Calculated properties

Calculations on NbCoSi (P4/nmm) with TM yield a volume per atom of 13 Å³/atom. With DFT-LDA, we obtain for ScSbO4 (Cmmm) a volume per atom of 12 Å³/atom. Calculations on Pb2Ti4O9F2 (C2/m) with DFT-LDA yield a volume per atom of 12 Å³/atom. Calculations on Cd2SnSe4 (I-4) with PET-OMAD-S (machine-learned potential) yield a volume per atom of 28 Å³/atom. With r²SCAN, we obtain for AISe (R3m) a volume per atom of 28 Å³/atom. In experiments on AgInSe2 (I-42d), the volume is 27.00 Å³/atom (diffraction). With r²SCAN, we obtain for Rb2PbCd2Se4 (C2/m) a volume per atom of 32 Å³/atom. Calculations on ZrFe2Zn20 (Fd-3m) with GGA-PBEsol yield a volume per atom of 14 Å³/atom. Calculations on LiRuO3 (R-3c) with MACE-MPA-0 (machine-learned potential) yield a volume per atom of 10 Å³/atom. With PET-MAD-S 1.6 (machine-learned potential), we obtain for BiInSe3 (Pnma) a volume per atom of 28 Å³/atom. With r²SCAN, we obtain for Cu2CdGeSe2Te2 (P1) a volume per atom of 26 Å³/atom. Calculations on InBSb2 (P3m1) with r²SCAN yield a volume per atom of 26 Å³/atom. Calculations on MgYZn (P-62m) with r²SCAN yield a volume per atom of 23 Å³/atom. With r²SCAN, we obtain for LaPd4Al2 (I4/mmm) a volume per atom of 17 Å³/atom. Calculations on Al3In3PAs5 (P1) with PET-OMAD-S+D3(BJ) (machine-learned potential) yield a volume per atom of 24 Å³/atom. With r²SCAN, we obtain for Zr3Fe (Cmcm) a volume per atom of 20 Å³/atom. In the lab, it shows a volume of 20.09 Å³/atom (diffraction). Calculations on SrAu2Zn2 (P4/nmm) with PET-OMat-S (machine-learned potential) yield a volume per atom of 22 Å³/atom. With GGA-PBEsol, we obtain for KCl3 (P-1) a volume per atom of 32 Å³/atom. With r2SCAN+D3(BJ)-ATM, we obtain for La6CO5 (C2/m) a volume per atom of 18 Å³/atom. With r²SCAN, we obtain for CuIrS2 (P21/m) a volume per atom of 18 Å³/atom. Calculations on CaIn2Ir4Sn4 (I-42m) with GGA-PBEsol yield a volume per atom of 21 Å³/atom. With DFT-LDA, we obtain for InGa5Te3Se3 (Cm) a volume per atom of 27 Å³/atom. Calculations on CsRb2Na15As6 (P31m) with GGA-PBEsol yield a volume per atom of 29 Å³/atom. Calculations on HfZr7Fe2Ni2As4 (Cm) with r2SCAN+rVV10 yield a volume per atom of 17 Å³/atom. Calculations on Cd2Zn2Se3Te (R3m) with HSE yield a volume per atom of 28 Å³/atom.